Computed values

| crystal | space group | theory | remark | calculated least direct gap [eV] | measured |
|---|---|---|---|---|---|
| MnBr₂ | P3̄m1, #164 | HSE06+D3 | D3 may have made this false | 4.63 | MnBr2 (P-3m1): band gap 5.1 eV (film, 2 layers, 1.7 K, scanning tunnelling spectroscopy) |